First-principles data

rev-vdW-DF2 run on cubic calcium titanate (#221) finished: volume per atom = 11.5 A^3/atom; vs measured: CaTiO3 (Pnma): volume 11.18 Å³/atom (diffraction)
r2SCANh run on olivine-type Tm2ZnS4 finished: volume per atom = 23.0 A^3/atom; vs measured: volume 23.21 Å³/atom (diffraction)
revPBE run on Y2Fe14B (#136) finished: volume per atom = 13.6 A^3/atom; vs measured: volume 13.54 Å³/atom (diffraction)
PET-OMat (a learned potential that was trained on PBE), at its own relaxed structure and not DFT's run on cerium monosilicide (#62) finished: volume per atom = 23.3 A^3/atom; vs measured: volume 24.42 Å³/atom (diffraction)
HSEsol run on C15 TaCo2 (#227) finished: volume per atom = 13.1 A^3/atom; vs measured: volume 12.59 Å³/atom (diffraction)
rev-vdW-DF2 run on α-GeTe (R3m) finished: volume per atom = 27.6 A^3/atom; vs measured: GeTe (Fm-3m): volume 27.27 Å³/atom (diffraction)
OFR2 run on AlTi4N3 MAX phase finished: volume per atom = 11.1 A^3/atom; vs measured: volume 11.33 Å³/atom (diffraction)
LAK run on OsAl2 (I4/mmm) finished: volume per atom = 13.9 A^3/atom
r2SCAN meta-GGA run on chromium(II) fluoride (#14) finished: volume per atom = 13.0 A^3/atom; vs measured: volume 12.96 Å³/atom (diffraction)
rVV10 run on SrMgF4 (P21) finished: volume per atom = 13.5 A^3/atom; vs measured: volume 13.31 Å³/atom (298 K, diffraction)
PBE+D3 run on rock-salt strontium sulfide finished: volume per atom = 26.8 A^3/atom; vs measured: volume 27.14 Å³/atom (diffraction)
r2SCAN+D3 run on beryllium (#194) finished: volume per atom = 7.7 A^3/atom; vs measured: volume 8.11 Å³/atom (diffraction)
r2SCAN+rVV10 run on TlSe-type thallium indium ditelluride finished: volume per atom = 32.8 A^3/atom; vs measured: volume 32.38 Å³/atom (diffraction)
rev-vdW-DF2 run on D019 yttrium trialuminide finished: volume per atom = 19.6 A^3/atom
r2SCAN+rVV10 run on 1T-titanium disulfide (#164) finished: volume per atom = 19.3 A^3/atom; vs measured: volume 19.14 Å³/atom (diffraction)
r2SCAN-L run on zinc-blende GaN (F-43m) finished: volume per atom = 11.6 A^3/atom; vs measured: GaN (P63mc): volume 11.52 Å³/atom (diffraction)
r2SCAN+D4 run on lanthanum vanadate (#14) finished: volume per atom = 13.8 A^3/atom; vs measured: volume 13.90 Å³/atom (293 K, diffraction)
r2SCAN meta-GGA run on Ba3Gd2P4S16 (#60) finished: volume per atom = 25.6 A^3/atom; vs measured: volume 24.87 Å³/atom (293 K, diffraction)
r2SCAN meta-GGA run on YBCO-124 (Ba2YCu4O8) finished: volume per atom = 13.4 A^3/atom; vs measured: volume 13.42 Å³/atom (11 K, diffraction)
r2SCAN meta-GGA run on C14 HfAl2 finished: volume per atom = 17.1 A^3/atom
r2SCAN+D4 run on LaTi2Al20 (#227) finished: volume per atom = 16.9 A^3/atom; vs measured: volume 17.52 Å³/atom (298 K, diffraction)
HSE06 hybrid DFT run on tetragonal Nb5Ge3 finished: volume per atom = 16.5 A^3/atom
SCAN run on chalcopyrite AgAlS2 (I-42d) finished: volume per atom = 21.0 A^3/atom; vs measured: volume 20.80 Å³/atom (diffraction)
revPBE run on CaTe2O5 (#14) finished: volume per atom = 19.7 A^3/atom; vs measured: volume 16.87 Å³/atom (293 K, diffraction)
optB88-vdW run on GdB6 (Pm-3m) finished: volume per atom = 9.9 A^3/atom; vs measured: volume 9.93 Å³/atom (diffraction)
HSE06+D3 run on chalcopyrite CdSiAs2 (I-42d) finished: volume per atom = 23.0 A^3/atom
OFR2 run on B2 NiGa (#221) finished: volume per atom = 11.8 A^3/atom; vs measured: volume 12.02 Å³/atom (diffraction)
PBE0 run on Be2(BO3)(OH) (#61) finished: volume per atom = 8.3 A^3/atom; vs measured: volume 8.26 Å³/atom (diffraction)
PBE0 run on ErPdBi (#216) finished: volume per atom = 24.2 A^3/atom
revTPSS run on rock-salt ytterbium monosulfide finished: volume per atom = 20.8 A^3/atom; vs measured: volume 22.87 Å³/atom (diffraction)
SCAN run on ScAu (Pm-3m) finished: volume per atom = 18.9 A^3/atom; vs measured: volume 19.14 Å³/atom (diffraction)
HSEsol run on fluorite-type strontium fluoride finished: volume per atom = 15.7 A^3/atom; vs measured: volume 16.26 Å³/atom (diffraction)